DFT results

gallium monophosphide [R-3m] by LDA (remark: doubtful) → mean high-frequency relative permittivity 12.50, polarization-averaged long-wavelength refractive index 3.536; vs measured: GaP (F-43m): refractive index 3.0137 (at 4000 nm, minimum deviation); GaP (cubic, F-43m): electronic permittivity 9.11
Cd3MgS3Se [R3m] by PBEsol+U → mean high-frequency relative permittivity 5.917, polarization-averaged long-wavelength refractive index 2.433
Ba2ClP [R-3m], [11-20] axis strained by +1.6%, remaining dimensions unchanged by PBEsol (remark: doubtful) → mean high-frequency relative permittivity 5.813, polarization-averaged long-wavelength refractive index 2.411
BrCl3Mg2 [P3m1] by PBE+D3 → mean high-frequency relative permittivity 3.060
Al4As3Sb [Pmm2], -1.6% biaxial strain in the (100) plane by PBE (remark: doubtful) → mean high-frequency relative permittivity 10.32
GeO4Ti [Cmmm] by PBE (remark: doubtful) → mean high-frequency relative permittivity 6.029, polarization-averaged long-wavelength refractive index 2.455
rhombohedral perovskite potassium metaniobate by PBEsol → mean high-frequency relative permittivity 5.575; vs measured: KNbO3 (Amm2): electronic permittivity 4.5 (single crystal, at 1060 nm, square of refractive index at 1.06 um)
B2Te5 [I4/m] by r2SCAN+D4 (remark: doubtful) → mean high-frequency relative permittivity 14.08, polarization-averaged long-wavelength refractive index 3.752
spinel cadmium aluminum selenide by PBE (remark: doubtful) → mean high-frequency relative permittivity 8.201, polarization-averaged long-wavelength refractive index 2.864
WMoS2Se2 [P-6m2], +1.5% uniaxial strain along [1-100], other dimensions held by PBE+D3(BJ) (remark: doubtful) → mean high-frequency relative permittivity 13.05, polarization-averaged long-wavelength refractive index 3.613
Sc2GeSiO7 [Cm] by r2SCAN+D3(BJ)-ATM → mean high-frequency relative permittivity 3.448, polarization-averaged long-wavelength refractive index 1.857
ZrS2 [Pca21], +1.5% uniaxial strain along [100], other dimensions held by PBEsol (remark: doubtful) → mean high-frequency relative permittivity 13.35, polarization-averaged long-wavelength refractive index 3.654; vs measured: unstrained ZrS2 (CdI2 type, P-3m1): electronic permittivity 9.23 (in the basal plane, 298 K, infrared reflectance); unstrained ZrS2 (P-3m1): refractive index 1.74 (at 589 nm, least principal value)